At the HSE06 hybrid DFT level, Sr2TeF2 [I4/mmm] shows a calculated band gap of 3.17 eV.
At the r2SCAN meta-GGA level, Ga3BN4 [Cm, #8] shows a density of 5.77 g/cm³, an energy above competing phases of 271 meV/atom and a cohesive energy of 4.80 eV/atom.
At the r2SCAN meta-GGA level, Li2BeCl4 [Pnma, #62] shows a volume of 18.8 Å³/atom.
At the PBEsol+DMFT at 600 K level, LiNiPO4 (lithium nickel phosphate) [Pnma, #62] shows a share of one kind of magnetic ion in the states at the poorer edge of the gap by DMFT of 69 %.
At the r2SCAN meta-GGA level, elpasolite Cs2NaScF6 [Fm-3m, #225] shows a magnetic moment of 0.00 μB/atom.
Measurements on PdAs2 (Pa-3) find a volume of 17.87 Å³/atom (diffraction). According to HSE06 hybrid DFT, PdAs2 [C2/c] has a volume of 19.8 Å³/atom.
At the r2SCAN meta-GGA level, Mn3Se2S4 [P2_1/c, #14] shows a bulk modulus of 62 GPa.
According to r2SCAN meta-GGA, a (131)-oriented Mn2Co3Al surface [Cmmm, #65] has a surface energy of 2.42 J/m2.
According to r2SCAN meta-GGA, Mg3GaN [Pm-3m] has a shear modulus of 59 GPa and a Young's modulus of 142 GPa.
According to r2SCAN+U, CuCrO4 (copper chromate) [Cmcm, #63] has a magnetic moment of 0.00 μB/atom.
According to r2SCAN meta-GGA, CaNiGe2 [Cmcm, #63] has a formation energy of -0.57 eV/atom.
According to r2SCAN meta-GGA, La12Co6Te [Im-3, #204] has a formation energy of -0.17 eV/atom.